MnFePdNi$_5$ (space group Pmm2) | GGA-PBEsol | average volume per atom 11.3 A^3/atom
trigonal Se (space group P3$_2$21), +0.5% equibiaxial strain in (0001) | r2SCAN+D3(BJ) | average volume per atom 27.2 A^3/atom [experiment: unstrained Se (P3121): volume = 26.10 Å³/atom (diffraction)]
RuSi$_2$ (space group Fm$\bar{3}$m) | GGA-PBEsol | density of states within about 0.2 eV of the Fermi energy 0.732 states/eV per atom | avg. Fermi velocity v$_F$ 5.773 10⁵ m/s
ZrMoS4 (space group P-6m2) | GFN1-xTB (tight binding) (remark: doubtful: it relaxed to a cell whose proportions differ from the given one's by over 8%) | minimum optical phonon frequency ω$_{min}$ at the Γ point (imaginary modes negative) 25.39 cm⁻¹
KLaTi$_2$O$_6$ (space group Amm2), at a pressure of 8 GPa | LDA | average volume per atom 11.1 A^3/atom
quaternary Heusler MnFeCoSi | LDA | calculated bandgap energy 0.00 eV
LiMnO$_2$ (space group Pmmn) | r²SCAN | lattice parameter a 2.798 Å | unit-cell parameter b 4.557 Å | c-axis length 5.708 Å | crystal density 4.283 g cm⁻³ | mean NN distance 1.944 Å | smallest first-neighbour distance of oxygen 1.898 Å [experiment: a = 2.806, b = 4.575, c = 5.751 Å (powder, Rietveld refinement, on the paper's own axes), density = 4.2 g/cm³ (orthorhombic)]
PdPtBr4 (space group Pc) | GGA-PBEsol (remark: doubtful) | ε(0) 11.2
KScZr$_2$O$_6$ (space group Amm2) | MACE-MPA-0 (machine-learned potential) | average volume per atom 14.8 A^3/atom
Zn$_6$STe$_5$ (space group Cm), +1% equibiaxial strain in (010) | PET-MAD-S 1.6+D3(BJ) (machine-learned potential) | average volume per atom 26.8 A^3/atom
YTlBr$_4$ (space group Cmmm), uniaxial strain ∥ [001]: +0.75% | GGA-PBEsol | E(ε) − E(0) 0.151 meV atom⁻¹ | uniaxial stress (tension positive) 0.195 GPa
HfZrWMo$_3$ (space group R3m), +3% equibiaxial strain in (0001) | GGA-PBEsol | average volume per atom 18.3 A^3/atom
BaLaTi2O6 (space group Fm-3m) | r²SCAN | density of states within about 0.2 eV of the Fermi energy 0.272 states/eV per atom | polycrystalline shear modulus in the Voigt-Reuss-Hill approximation 107.2 GPa | Young's modulus (Voigt–Reuss–Hill average) 270.9 GPa | C$_{11}$ 340.4 GPa | C$_{12}$ 117.0 GPa | C$_{44}$ 104.2 GPa
PdNi$_3$Si$_4$ (space group Pm) | GGA-PBEsol | smallest first-neighbour distance of silicon 2.235 Å | longest Si–neighbour distance in the first coordination sphere 2.754 Å
KMgP (space group P4/nmm) | r²SCAN | average volume per atom 24.9 A^3/atom
ZrSiTe (space group P4/nmm), +1% biaxial strain in (100), no Poisson relaxation | PET-OMat-S+D3(BJ) (machine-learned potential) | E(ε) − E(0) 2.945 meV atom⁻¹ | mean in-plane stress σ$_∥$ (positive = tensile) 2.196 GPa